DFT results

When Zn4HfSiO8 [No. 82] is calculated with SevenNet-0 (machine-learned potential), the volume is 13.0 Å³ per atom.
As measured, K2TeCl6 (Fm-3m) has a volume of 28.96 Å³/atom (diffraction). We ran DFT-PBEsol on K2TeCl6 [P21/c] and found that its volume is 29.5 Å³ per atom.
When ZrTiO4 [Cmmm] (+3% uniaxial strain along [001]) is calculated with MACE-MPA-0 (machine-learned potential), the volume is 12.1 Å³ per atom.
We ran DFT-PBEsol on ordered Ge0.25Si0.75 [No. 160] and found that its volume is 20.8 Å³ per atom.
We ran PBE+D3(BJ) on WMoS3Se [No. 156] (under biaxial strain of -0.5% in the (0001) plane) and found that its volume is 17.8 Å³ per atom.
When CdMg4S4Te [No. 160] is calculated with DFT-PBE, the volume is 25.7 Å³ per atom.
When Nb2S5 [No. 139] is calculated with DFT-PBE, the volume is 34.5 Å³ per atom.
We ran DFT-PBEsol on KLiO8Cl2 [No. 166] (at 5 GPa) and found that its volume is 11.3 Å³ per atom.
When TiW5 [No. 65] (at 3 GPa) is calculated with DFT-PBE, the volume is 16.0 Å³ per atom.
As measured, unstrained MoB (I41/amd) has a volume of 10.23 Å³/atom (diffraction). We ran DFT-r2SCAN on α-molybdenum monoboride (under biaxial strain of +1% in the (100) plane) and found that its volume is 10.5 Å³ per atom.
When CoAgCu2Al6 [No. 156] (+1.6% uniaxial strain parallel to [0001]) is calculated with DFT-PBEsol, the volume is 15.0 Å³ per atom.
We ran DFT (LDA) on Li6NiCl8 [No. 225] and found that its volume is 16.1 Å³ per atom.
Measurements on unstrained Ta5N6 (P63/mcm) find a volume of 10.92 Å³/atom (diffraction). We ran PET-MAD-S 1.6 (machine-learned potential) on Ta5N6 [No. 193] (under biaxial strain of -1% in the (0001) plane) and found that its volume is 10.9 Å³ per atom.
As measured, unstrained KFeCl3 (Pnma) has a volume of 23.70 Å³/atom (diffraction). When KFeCl3 [No. 62] (under biaxial strain of +1.5% in the (010) plane) is calculated with MACE-MPA-0 (machine-learned potential), the volume is 25.7 Å³ per atom.
We ran DFT-PBE on YRu3AlSi [No. 194] and found that its volume is 16.6 Å³ per atom.
We ran DFT-PBEsol on Pb3Si [No. 156] and found that its volume is 34.9 Å³ per atom.
We ran DFT-PBEsol on Pb3Zr2S7 [I4/mmm] and found that its volume is 24.5 Å³ per atom.
When NiAl (Pm-3m) at ambient pressure is measured, the volume is 11.96 Å³/atom (diffraction). We ran DFT-PBEsol on B2 NiAl [Pm-3m] (at 4.5 GPa) and found that its volume is 11.4 Å³ per atom.
We ran DFT-PBEsol on HfZrWMo3 [R3m] (-1.5% biaxial strain in the (0001) plane) and found that its volume is 17.5 Å³ per atom.
We ran DFT-PBEsol on Ca3AsSb [No. 221] (+1.2% uniaxial strain parallel to [110]) and found that its volume is 32.1 Å³ per atom.
We ran MACE-MPA-0 (machine-learned potential) on ordered Ta0.25Nb0.75C [No. 44] and found that its volume is 11.8 Å³ per atom.
When WMoN2 [P-3m1] is calculated with WC, the volume is 10.0 Å³ per atom.
When GeSiCSn [No. 25] (at 12 GPa) is calculated with DFT-r2SCAN, the volume is 16.3 Å³ per atom.
We ran DFT-PBEsol on LaPd2 [P6/mmm] (+1% biaxial strain in the (0001) plane) and found that its volume is 21.8 Å³ per atom.
We ran PET-MAD-S 1.6+D3(BJ) (machine-learned potential) on ordered WS1.25Se0.75 [No. 8] and found that its volume is 18.9 Å³ per atom.
We ran DFT-PBE on HgZn2Sn3P6 [P-4m2] (-2% biaxial strain in the (110) plane) and found that its volume is 23.7 Å³ per atom.
We ran rigid-ion Morse (force field) on BaSrZr2O6 [Pmm2] (remark: doubtful) and found that its volume is 14.6 Å³ per atom.
We ran DFT-PBEsol on In2BSb3 [Imm2] (-1.2% uniaxial strain along [001]) and found that its volume is 28.0 Å³ per atom.
When As3Ga3N4Sb2 [No. 156] (at 1 GPa) is calculated with rVV10, the volume is 17.8 Å³ per atom.
When AlGaAsP [No. 25] (under biaxial strain of -1.2% in the (010) plane) is calculated with DFT-r2SCAN, the volume is 21.2 Å³ per atom.
When ordered Ta0.5Nb0.5P [No. 44] is calculated with PET-OMAD-S (machine-learned potential), the volume is 15.5 Å³ per atom.
When ordered Zr0.5Ti0.5Si [No. 31] is calculated with DFT-PBE, the volume is 16.3 Å³ per atom.